LiAlB4 in P6/mmm
functional: DFT (PBE)
calculated band gap: 0.00 eV

RuI2F4 in P-1
functional: r2SCAN+rVV10
density: 5.21 g/cm³
energy above competing phases: 42 meV/atom
cohesive energy: 3.23 eV/atom

KAuCl3 in C2/m
functional: r2SCAN+rVV10
magnetic moment: 0.00 μB/atom

Lu2AgRuO6 in Pnnm
functional: DFT (r2SCAN)
calculated band gap: 0.86 eV

CuZn2GaS4 in I-4
functional: DFT (r2SCAN)
volume: 19.1 Å³/atom
expt.: CuZn2GaS4 (I-42m): volume = 19.03 Å³/atom (299 K, diffraction)

BaB2O4 in Pbcn
functional: r2SCAN+rVV10
magnetic moment: 0.00 μB/atom

MnTcBr6 in R-3
functional: r2SCAN+U
magnetic moment: 0.25 μB/atom

BaNiCoO4 in R-3
functional: r2SCAN+U
density: 5.07 g/cm³
energy above competing phases: 115 meV/atom

Tl2SnTeBr2 in P3m1
functional: DFT (r2SCAN)
density: 6.28 g/cm³
cohesive energy: 2.76 eV/atom

SbAs3Se6 in P21
functional: hybrid DFT (HSE06)
calculated least direct gap: 1.41 eV

Na4FeO2Cl3 in P2/m
functional: r2SCAN+U
calculated band gap: 3.03 eV

GaGeBr5 in P-1
functional: DFT (r2SCAN)
electronic permittivity: 3.79

LiScPtCd in F-43m
functional: DFT (r2SCAN)
magnetic moment: 0.00 μB/atom

K2CoMnO4 in C2221
functional: DFT (r2SCAN)
largest atomic moment: 3.05 μB
magnetisation: 0.00 T
size of the spin polarisation at Fermi level: 100 %
lead of parallel spins over the best other order: -220 meV per magnetic atom

GdO in Fm-3m
functional: DFT (PBE)
formation energy: -2.80 eV/atom

Be3MoN3 in P63/mmc
functional: DFT (r2SCAN)
volume: 7.7 Å³/atom

RbLiMgO2 in C2/m
functional: DFT (r2SCAN)
calculated least direct gap: 4.17 eV

β-Co(OH)2
functional: DFT (r2SCAN)
remark: the magnetic order is undecided
largest atomic moment: 2.59 μB
magnetisation: 0.00 T

MgZn2-type W2Ni3Si
functional: DFT (PBE)
formation energy: -0.30 eV/atom

SrAl4Te7 in Pmn21
functional: r2SCAN+rVV10
magnetic moment: 0.00 μB/atom

Ca2NI in P63/mmc
functional: hybrid DFT (HSE06)
calculated least direct gap: 3.43 eV
density: 4.03 g/cm³
energy above competing phases: -62 meV/atom

HfTiSe4 in P2/m
functional: HSE06+D3
calculated band gap: 0.20 eV

ThVO4 in I41/amd, temperature: 1200
functional: PET-OMat, by classical dynamics at 300 K
linear thermal expansion at 300 K in dynamics under a universal potential: 4.0 10⁻⁶/K

Ca2PN3 in Cmce
functional: r2SCAN+rVV10
volume: 12.4 Å³/atom